Ni5Co2Sn (space group #139)
functional: HSE03
DOS within ~0.2 eV of E_F: 0.408 states/eV per atom
spin polarization near E_F: -38.66 %
largest on-site spin moment: 2.257 μ_B

NbV4Rh (space group #216)
functional: hybrid DFT (HSE06)
calculated electronic band gap: 0.00 eV

SbAsTe3 (space group #1)
functional: PET-OMat-S+D3(BJ) (machine-learned potential)
formation enthalpy: -0.02 eV per atom

CsMnVF6 (space group #162)
functional: BEEF-vdW
remark: doubtful: it includes the strain energy of another functional's geometry
formation enthalpy: -2.81 eV per atom

La3TaS7 (space group #63), +3% biaxial strain in the (001) plane
functional: PET-OMAD-S+D3(BJ) (machine-learned potential)
strain energy per atom: 12.66 meV/atom
mean biaxial stress (tension positive): 2.869 GPa

C4H12F4O2Se2Sn2 (space group #2), at 2 GPa
functional: rVV10
V/N: 10.8 A^3/atom

SbGaO2Se (space group #99), -1.5% biaxial strain in the (001) plane
functional: DFT (r2SCAN)
median photon energy hν for optical transitions: 4.928 eV

CrB-type manganese monoboride, -1.6% biaxial strain in the (010) plane
functional: vdW-DF2
net spin moment: 0.70 μB per atom
expt.: unstrained MnB (Cmcm): saturation moment per atom 0.77 μB (10 K, vibrating-sample magnetometry)

Ga4TeS3 (space group #6), +3.38% shear strain between [100] and [010]
functional: rev-vdW-DF2
effective mass of electrons: 0.18 mₑ

Zn2HgS3 (space group #1)
functional: EV93
hole effective mass (harmonic mean over directions): 0.623 mₑ

FeAlSi2 (space group Cmcm), +4.5% uniaxial strain along [001], other dimensions held
functional: DFT (r2SCAN)
DOS within ~0.2 eV of E_F: 0.351 states/eV per atom
strain energy per atom: 22.45 meV/atom
uniaxial stress (+ tensile, − compressive): 12.11 GPa

InRuO3 (space group #62)
functional: DFT (r2SCAN)
DOS within ~0.4 eV of E_F: 0.333 states/eV per atom
spin polarization near E_F: -77.78 %
largest on-site spin moment: 0.798 μ_B

Ta2MoO8 (space group Cmm2), +2.25% shear strain between [010] and [001]
functional: SCAN
remark: doubtful: the cells may differ in a second way, such as a distortion that only some of them made, so their differences needn't come from the stated change
hole effective mass (harmonic mean over directions): 2.343 mₑ
strain energy per atom: -0.407 meV/atom

Ba2RhPdSn4 (space group Amm2), at 1.5 GPa
functional: BEEF-vdW
calculated electronic band gap: 0.00 eV

Sb2SO6 (space group Ccce)
functional: DFT (r2SCAN)
V/N: 12.5 A^3/atom

CsK2AsO4 (space group I-42m), +0.5% uniaxial strain along [110]
functional: hybrid DFT (HSE06)
calculated direct band gap: 5.210 eV
hole effective mass (harmonic mean over directions): 3.745 mₑ
strain energy per atom: 0.022 meV/atom
uniaxial stress (+ tensile, − compressive): 0.080 GPa